Simulation summary

## galena (lead(II) sulfide) (Fm-3m)
LAK results
remark: negative for an imaginary frequency, so the structure is unstable in this method; without LO-TO splitting
top zone-centre optical mode: -60 cm⁻¹
observed: highest zone-centre phonon = 65.04 cm⁻¹ (300 K, zone-centre TO phonon)

## apatite calcium fluoride phosphate
revPBE results
bulk modulus K: 70 GPa
observed: bulk modulus = 94 GPa (apatite, powder, natural mineral, isotropic compact, extrapolated from high pressure to full density, ultrasonic wave propagation)

## perovskite ytterbium ferrite
PBE0 results
μ$_{spin}$(Yb): 0.99 μ_B
μ$_{spin}$(Fe): 3.98 μ_B

## C15 LuFe2 (Fd-3m)
PBE0 results
ΔH$_f$: 0.0 eV atom⁻¹

## spinel zinc chromite
LDA results
remark: without LO-TO splitting
top zone-centre optical mode: 692 cm⁻¹
observed: highest zone-centre phonon = 688 cm⁻¹ (cubic spinel, single crystal, 300 K, Raman scattering)

## Th$_2$Se$_5$ (Pbcn)
OFR2 results
ΔH$_f$: -1.7 eV atom⁻¹

## layered LCO (R-3m)
r2SCAN+U results
c$_{33}$: 246 GPa
c$_{44}$: 68.7 GPa
c$_{66}$: 150 GPa

## LaSbS$_2$Br$_2$ (P2$_1$/c)
HSE06 results
average volume per atom: 31 A^3/atom
observed: volume = 28.48 Å³/atom (diffraction)